Calculated properties

At the DFT-r2SCAN level, tetragonal KNi6O12 in I4/m shows a net magnetization of 0.1 μB/atom.

According to DFT-HSE06, Zn7Be5Si6O24 in P1 has a formation energy of -2.5 eV atom⁻¹.

According to r2SCAN+U, monoclinic CuFeRu2O6 in C2/m has a formation energy of -1.2 eV atom⁻¹.

According to DFT-HSE06, trigonal Fe6Ta4O19 in P-31m has a net magnetization of 0.0 μB/atom.

At the DFT-r2SCAN level, cubic CoPdGa2 in Fm-3m shows a highest magnetic moment on any atom of 1.56 μ_B, a saturation magnetization of 0.00 T, an unsigned degree of spin polarisation at EF of 0.00 % and a FM stabilisation energy against the most favourable competing order of -12 meV per magnetic atom.

At the DFT-r2SCAN level, tetragonal Sc2TiPd4SbTe3 in P-42m shows a volume per atom of 23 Å^3/atom.

According to rev-vdW-DF2, Sc2MnCo3 in P63/mmc has a formation energy of -0.4 eV atom⁻¹.

According to DFT-r2SCAN, NiAs-type cobalt monoselenide has a volume per atom of 16 Å^3/atom. When it is measured, the volume is 15.12 Å³/atom (diffraction).

According to DFT-r2SCAN, orthorhombic Th2Fe2In in Immm has a volumetric mass density of 10.13 g cm⁻³, a cohesive energy Ec of 4.77 eV atom⁻¹ and a density of states at the Fermi level of 0.812 per eV per atom.

At the r2SCAN+U level, monoclinic Cu3NiO6 in C2/m shows a volumetric mass density of 5.68 g cm⁻³.

At the DFT-r2SCAN level, the (211) surface of cubic perovskite BaMoO3 in Pm-3m shows a vacuum work function of 3.3 eV.

According to DFT-r2SCAN, tetragonal TaVPt6 in P4/mmm has a net magnetization of 0.0 μB/atom.

At the r2SCAN+rVV10 level, hexagonal ScNiAs in P-62m shows a volume per atom of 15 Å^3/atom.

According to DFT-r2SCAN, orthorhombic Ba3Sc2P4 in Pnnm has a volumetric mass density of 3.64 g cm⁻³, a decomposition energy ΔEd (compound minus competing phases) of 86 meV per atom and a cohesive energy Ec of 4.45 eV atom⁻¹.

According to DFT-r2SCAN, monoclinic ordered Ge0.75Si0.25O2 in C2/m has a net magnetization of 0.0 μB/atom.

According to DFT-r2SCAN, tetragonal MnGaAl2As4 in I-42m has a net magnetization of 0.5 μB/atom.

According to DFT-r2SCAN, tetragonal Ta3CoB4 in I4_1/amd has a net magnetization of 0.0 μB/atom.

According to r2SCAN+U, orthorhombic Rb3Cu2O5 in Cmcm (remark: the magnetic order is undecided) has a net magnetization of 0.1 μB/atom.

According to DFT-HSE06, orthorhombic phosphoric anhydride in Pnma has a calculated minimum direct energy gap of 7.28 eV.

According to r2SCAN+U, LiCoMn3O8 in P213 has a volumetric mass density of 4.56 g cm⁻³ and a decomposition energy ΔEd (compound minus competing phases) of 25 meV per atom.

According to r2SCAN+U, orthorhombic Cu2ZnMn(AsO4)2 in Pmma has a net magnetization of 0.0 μB/atom.

At the r2SCAN+rVV10 level, Mg2NiP2 in Immm shows a net magnetization of 0.0 μB/atom.

According to DFT-r2SCAN, tetragonal Ca4CoN4(121) in I4/m has an E_vac − E_VBM of 3.3 eV.

At the G0W0 from r2SCAN level, monoclinic Na3Si3N5 in Cm shows a minimum direct gap from r²SCAN-based G₀W₀ of 4.95 eV and a minimum direct gap minus fundamental gap from G0W0 on top of r2SCAN of 0.38 eV.

According to DFT-r2SCAN, rhombohedral Sr3ScTiO6 in R-3c has a volume per atom of 14 Å^3/atom.

At the DFT-r2SCAN level, orthorhombic PbHg2F6 in Cmce shows a decomposition energy ΔEd (compound minus competing phases) of 35 meV per atom.

According to PBEsol+DMFT at 600 K, paramagnetic, tetragonal CoGeS3 in P4_2/mnm (double counting: following, bands: pbesol, kelvin: 600) has an Eg (DMFT, paramagnetic) of 1.9 eV, a DMFT long-time local moment along one axis in the paramagnetic state, maximum over sites of 2.74 μ_B and a max. local √⟨m_z²⟩ (DMFT) of 2.80 μ_B.

According to r2SCAN+rVV10, monoclinic Zn2ZrTiTe6 in Pm has a formation energy of -0.7 eV atom⁻¹.

According to a fit to the RPA's screening (on r2SCAN's bands), SrO2 in R-3 has an inverse screening length of 1.28 Å⁻¹.

At the r2SCAN+U+rVV10 level, orthorhombic PdTiO2 in Pmma shows a volume per atom of 12 Å^3/atom.

At the DFT-r2SCAN level, trigonal Na4Mn2Sc3RhO10 in P-3m1 (remark: the magnetic order is undecided) shows a net magnetization of 0.4 μB/atom.

At the r2SCAN+rVV10 level, monoclinic MgZrSnO4 in P2_1/c shows a calculated minimum direct energy gap of 1.10 eV.